Simulation summary

Compound & Space group & System & Theory & Remark & Calculated band gap [eV] & measured \\
\hline
Pd10Au2InBi3 & Pmmm & - & PBEsol & - & 0.00 & - \\
orthorhombic PtYbGe & Pnma & - & HISS & - & 0.00 & band gap = 0 eV (a metal, no gap) \\
monoclinic AlInS$_2$(100) surface & C2 & 10.0-Å-thick slab & HSEsol & - & 1.91 & - \\
monoclinic TiMn$_2$S$_4$ & Cm & - & PBEsol+DMFT & - & 0.00 & - \\
tetragonal InLaO(100) surface & P4/nmm & 8.1-Å-thick slab & PBEsol & - & 0.00 & - \\
cubic CuAgYLa(110) surface & F$\bar{4}$3m & 12.7-Å-thick slab & WC & - & 0.00 & - \\
ZrNi2Ga & - & (110) film, about 8 Å thick, with Al for the outermost Ga & PBEsol & - & 0.00 & - \\
tetragonal IrTaHf$_2$(110) surface & P4/mmm & 4.6-Å-thick slab & r2SCAN & - & 0.00 & - \\
monoclinic Al$_2$In$_4$Sr$_3$(010) surface & C2/m & 7.3-Å-thick slab & HSE06 & - & 0.00 & - \\
monoclinic AgYSeTe & C2/m & - & PBEsol & - & 1.46 & - \\
tetragonal SnPb$_2$SSe$_2$ & I4/mmm & - & r2SCAN & doubtful: the cells may differ in a second way, such as a distortion that only some of them made, so their differences needn't come from the stated change & 0.30 & - \\
HfIrCuAl & F-43m & (110) surface, 11.0 Å film & PBEsol & - & 0.00 & - \\
NiNbGe2 & P4/nmm & (100) surface, 11.0 Å film & PBEsol & - & 0.00 & - \\
yttrium disilicide & - & (10$\bar{1}$1) slab, thickness ≈ 8 Å, Ge substituted for the outermost Si & N12 & - & 0.00 & - \\
Cu2CdSiS3Se & Cm & (010) surface, 7.7 Å film & HSE06 & - & 2.64 & - \\
monoclinic SnGeSSe$_3$ & P2$_1$/m & two-dimensional (2D) nanosheet, 2-layer & HSE06+D3 & - & 0.96 & - \\
hexagonal NaRbCsAs & P6$_3$mc & - & HSEsol & - & 0.65 & - \\
monoclinic Sn$_3$HfS$_5$Se$_3$ & Pm & two-dimensional (2D) nanosheet, 2-layer & HISS & - & 1.34 & - \\
PdAs2O6 & P-31m & (11-20) surface, 4.9 Å film & r2SCAN & - & 1.98 & - \\
orthorhombic NiNbGe & Pnma & - & HSE03 & - & 0.00 & - \\
Sc6Cd5Si & Cmmm & - & r2SCAN+D3(BJ) & - & 0.00 & - \\
rhombohedral MoTiC(11$\bar{2}$0) surface & R3m & 6.0-Å-thick slab & HISS & - & 0.00 & - \\
monoclinic Sn$_2$Zr$_2$S$_7$Se & Pm & two-dimensional (2D) nanosheet, 1L nanosheet & GW (G₀W₀@PBEsol) & - & 1.51 & - \\
tetragonal Al$_4$CoRu$_3$(100) surface & I4/mmm & 4.2-Å-thick slab & vdW-DF-cx & - & 0.00 & - \\
monoclinic ZrSSe & P2/m & - & r2SCAN+D3(BJ) & - & 0.73 & ZrSSe (alloy, P-3m1): band gap = 1.32 eV (optical absorption) \\
monoclinic AsP & C2/m & two-dimensional (2D) nanosheet, 2-layer & r2SCAN+D3(BJ) & - & 1.38 & bulk AsP (alloy, Cmce): band gap = 0.23 eV (FTIR absorption) \\
tetragonal Zn$_4$AgLa$_5$(110) surface & P4/mmm & 10.5-Å-thick slab & HSE06 & - & 0.00 & - \\
tetragonal Al$_6$PtBa & P4/mmm & - & SCAN & - & 0.00 & - \\
tetragonal manganese disilicide & I4/mmm & - & HSE12s & - & 0.00 & - \\
Lu4Hf3O12 & P-1 & (110) surface, 7.8 Å film & HSE06 & - & 5.16 & - \\
tetragonal SnNi$_3$Rh$_4$ & I4/mmm & - & PBEsol & - & 0.00 & - \\
tetragonal Pd$_2$CaSiP(100) surface & I4mm & 4.1-Å-thick slab & HSE06 & - & 0.00 & - \\